| crystal | space group | system | functional | remark | result | experiment |
|---|---|---|---|---|---|---|
| monoclinic ordered LaSn0.25Ge0.75 | Cm | - | TASK | - | density of states within about 0.2 eV of the Fermi level 0.644 states/eV per atom | - |
| orthorhombic NbMoB2 | Amm2 | - | r2SCAN+SOC | - | density of states within about 0.2 eV of the Fermi level 0.375 states/eV per atom; mean Fermi velocity 5.655 10⁵ m/s | - |
| trigonal In2Bi2Te5 | P-3m1 | - | vdW-DF-C09 | - | density of states within about 0.2 eV of the Fermi level 0.376 states/eV per atom | - |
| tetragonal Sc4Zr | I4/m | - | DFT (PBEsol) | - | density of states within about 0.2 eV of the Fermi level 1.392 states/eV per atom; shear modulus (Hill average) 30.86 GPa; Young's modulus (Hill average) 79.43 GPa; elastic constant C11 96.49 GPa; elastic constant C12 42.05 GPa; elastic constant C13 48.39 GPa | - |
| hexagonal InLuZn | P-62m | - | DFT (PBEsol) | doubtful | density of states within about 0.2 eV of the Fermi level 0.366 states/eV per atom | - |
| orthorhombic WOF3 | Cmcm | - | DFT-LDA | - | density of states within about 0.2 eV of the Fermi level 0.835 states/eV per atom | - |
| tetragonal Sc3Ni2Zn | P4/mmm | - | MS-PBEl | - | density of states within about 0.2 eV of the Fermi level 0.627 states/eV per atom | - |
| tetragonal SrCa2Ga3 | P4/mmm | - | MS-B86bl | doubtful | density of states within about 0.2 eV of the Fermi level 0.570 states/eV per atom | - |
| trigonal Mo4CuAl3 | P3m1 | - | r2SCAN meta-GGA | - | density of states within about 0.2 eV of the Fermi level 0.716 states/eV per atom | - |
| trigonal PtNiSi | P3m1 | ε = +3.6% along [1-100], all other strain components zero | N12 | - | density of states within about 0.2 eV of the Fermi level 0.447 states/eV per atom; energy relative to the unstrained cell 14.38 meV/atom; uniaxial stress, positive in tension 9.568 GPa | - |
| Mg2Sc2Zr | I4/mmm | - | HSE06 hybrid DFT | - | density of states within about 0.2 eV of the Fermi level 0.627 states/eV per atom | - |
| orthorhombic Sc2ZrTe4 | Cmmm | - | HSE06 hybrid DFT | - | density of states within about 0.2 eV of the Fermi level 0.478 states/eV per atom | - |
| orthorhombic TaWMo4 | Cmmm | ε_biax = -2% in the (010) plane | r2SCAN meta-GGA | - | density of states within about 0.2 eV of the Fermi level 0.444 states/eV per atom; energy relative to the unstrained cell 22.10 meV/atom; mean in-plane stress, positive in tension -11.46 GPa | - |
| orthorhombic CoIrGe2 | Pmn21 | uniaxially strained by +1% along [010] | r2SCAN meta-GGA | - | density of states within about 0.2 eV of the Fermi level 0.693 states/eV per atom; energy relative to the unstrained cell 0.711 meV/atom; uniaxial stress, positive in tension 1.398 GPa | - |
| PdCoO2 delafossite | - | +3.6% shear deformation between [11-20] and [1-100] | HSE06 hybrid DFT | - | density of states within about 0.2 eV of the Fermi level 0.078 states/eV per atom | - |
| tetragonal YOs2Al2B | P4/mmm | - | optB88-vdW | - | density of states within about 0.2 eV of the Fermi level 0.380 states/eV per atom | - |
| HfIn2Sn | I-4m2 | - | r2SCAN+SOC | - | density of states within about 0.2 eV of the Fermi level 0.346 states/eV per atom; mean Fermi velocity 5.692 10⁵ m/s | - |
| VCo3Al2 | P4/mmm | -2.4% uniaxial strain along [001] | PBEsol+SOC | - | density of states within about 0.2 eV of the Fermi level 0.828 states/eV per atom; largest spin moment on one atom 0.641 μB; largest orbital moment on one atom, in size 0.019 μB | - |
| rhombohedral Sc3Bi2 | R-3m | - | DFT (PBEsol) | - | density of states within about 0.2 eV of the Fermi level 1.075 states/eV per atom | - |
| orthorhombic RuMoCN | Amm2 | - | r2SCAN+SOC | doubtful: the average over energy may be far from the value at the Fermi level itself, and can even change the other way | density of states within about 0.2 eV of the Fermi level 0.445 states/eV per atom | - |
| cubic Ca2HgPb | Fm-3m | in the Ca2HgGe lattice | DFT (PBEsol) | - | density of states within about 0.2 eV of the Fermi level 0.244 states/eV per atom; mean Fermi velocity 5.206 10⁵ m/s | - |
| orthorhombic Zr4CN | Cmmm | ε_biax = -1% in the (010) plane | HSE06 hybrid DFT | - | density of states within about 0.2 eV of the Fermi level 0.431 states/eV per atom; energy relative to the unstrained cell 4.245 meV/atom; mean in-plane stress, positive in tension -4.210 GPa | - |
| tetragonal CaZn4 | I4/mmm | in the CaAl4 lattice | LAK | - | density of states within about 0.2 eV of the Fermi level 0.500 states/eV per atom | - |
| monoclinic Pb2Ge3C | Cm | under an applied pressure of 4 GPa | DFT (PBEsol) | - | density of states within about 0.2 eV of the Fermi level 0.131 states/eV per atom | - |
| BaSi2 | P6/mmm | -1% uniaxial strain along [11-20] | DFT (PBEsol) | - | density of states within about 0.2 eV of the Fermi level 0.579 states/eV per atom; mean Fermi velocity 5.489 10⁵ m/s; energy relative to the unstrained cell 0.335 meV/atom; uniaxial stress, positive in tension -0.519 GPa | - |
| Nb2CSb MAX phase | - | - | BLYP | - | density of states within about 0.2 eV of the Fermi level 0.611 states/eV per atom | - |
| tetragonal BaGa3Al | I4mm | - | r2SCAN meta-GGA | - | density of states within about 0.2 eV of the Fermi level 0.279 states/eV per atom; Drude plasma energy (mean over directions) 4.558 eV; Drude plasma energy (in the basal plane) 5.043 eV; Drude plasma energy (along c) 3.385 eV; resistivity times mean free path, ρλ (mean over directions) 20.23 10⁻¹⁶ Ω m²; resistivity times mean free path, ρλ (in the basal plane) 17.03 10⁻¹⁶ Ω m² | - |
| face-centered tetragonal indium metal | - | under biaxial strain of +3% in the (100) plane, other dimensions fixed | r2SCAN+SOC | - | density of states within about 0.2 eV of the Fermi level 0.420 states/eV per atom; mean Fermi velocity 15.76 10⁵ m/s; Drude plasma energy (mean over directions) 10.07 eV; resistivity times mean free path, ρλ (mean over directions) 7.912 10⁻¹⁶ Ω m²; mean in-plane stress, positive in tension 2.357 GPa | unstrained In (I4/mmm): plasma energy = 10.9 eV (unrestricted Drude plus two-Lorentz fit) |
| AlB4As5 | R3m | - | DFT-LDA | - | density of states within about 0.2 eV of the Fermi level 0.053 states/eV per atom | - |
| cubic Fe3Ge | Pm-3n | - | AM05 | - | density of states within about 0.2 eV of the Fermi level 0.649 states/eV per atom; spin polarisation near the Fermi level -24.92 %; largest spin moment on one atom 2.394 μB | Fe3Ge (Pm-3m): ordered moment = 2.2 μB (for Fe, magnetization and Mossbauer spectroscopy) |
| tetragonal Y2ZnNiB2N2 | P-4m2 | - | WC | - | density of states within about 0.2 eV of the Fermi level 0.345 states/eV per atom | - |
| hexagonal VMo3N4 | P-6m2 | - | r2SCAN+SOC | - | density of states within about 0.2 eV of the Fermi level 0.348 states/eV per atom | - |